Simulation summary

According to DFT-PBEsol, antimony trisulfide [P21/m] has a volume per atom of 24 Å3/atom. As measured, Sb2S3 (Pnma) has a volume of 24.25 Å³/atom (173 K, diffraction).